Calculated properties

Calculations on In3GaO6 (R32) with MACE-MPA-0 (machine-learned potential) yield a mean atomic volume of 12.4 A^3/atom.
Calculations on ordered Hf0.5Ti0.5O2 (P2_1, No. 4) with DFT (PBEsol) yield a mean atomic volume of 10.4 A^3/atom.
With PW91, we obtain for ordered Hf0.5Zr0.5O2 (P-4m2, No. 115) (-2% [001] uniaxial strain) a mean atomic volume of 11.2 A^3/atom.
As measured, GeO2 (P42/mnm) has a volume of 9.21 Å³/atom (diffraction). With DFT (PBE), we obtain for GeO2 (C2/c, No. 15) a mean atomic volume of 16.6 A^3/atom.
With WC, we obtain for GaBNSb (P3m1, No. 156) a mean atomic volume of 15.0 A^3/atom.
Calculations on Ni2PI (P-6m2, No. 187) with vdW-DF-cx yield a mean atomic volume of 16.8 A^3/atom.
Calculations on ordered Hf0.75Zr0.25O2 (P-4m2, No. 115) (biaxial ε_∥ = +2.4%, (001) plane) with RPBE yield a mean atomic volume of 12.1 A^3/atom.
Calculations on GeCSi6 (R3) (-3% biaxial strain in the (0001) plane) with DFT (PBE) yield a mean atomic volume of 15.6 A^3/atom.
With PET-OMAD-S (machine-learned potential), we obtain for ordered SnS0.2Te0.8 (I4/mmm, No. 139) a mean atomic volume of 29.6 A^3/atom.
With DFT (PBE), we obtain for Na2CoGaO4 (P-3m1) (at 5 GPa) a mean atomic volume of 9.9 A^3/atom.
As measured, unstrained AlTaO4 (C2/m) has a volume of 11.73 Å³/atom (diffraction). With DFT (PBEsol), we obtain for AlTaO4 (Cmc2_1, No. 36) (biaxial ε_∥ = +1.5%, (001) plane) a mean atomic volume of 12.0 A^3/atom.
Experimentally, unstrained BiFeO3 (R3c) has a volume of 12.36 Å³/atom (296 K, diffraction). Calculations on rhombohedral BiFeO3 (R3c) (+3.6% biaxial strain in the (0001) plane) with DFT (PBEsol) yield a mean atomic volume of 12.7 A^3/atom.
With PET-OMAD-S (machine-learned potential), we obtain for ZrTi2VSi4 (Pmmm) (at 3 GPa) a mean atomic volume of 14.3 A^3/atom.
Calculations on Sr2ZrSnO6 (Amm2, No. 38) with DFT (PBEsol) yield a mean atomic volume of 13.8 A^3/atom.
With DFT (PBEsol), we obtain for Ta8CN7 (Pm, No. 6) (-1.5% [100] uniaxial strain) a mean atomic volume of 12.7 A^3/atom.
Calculations on LaTi2BiO6 (R32, No. 155) with DFT (PBEsol) yield a mean atomic volume of 12.0 A^3/atom.